chalcopyrite AgAlSe2 | HSE06 | calculated VBM–CBM gap 2.35 eV [experimental value: band gap = 2.55 eV]
Hf2Zr2NbN5 (I4mm), (110) surface plane, thickness t = 4.5 Å | r2SCAN | density of states within about 0.2 eV of the Fermi energy 0.449 states/eV per atom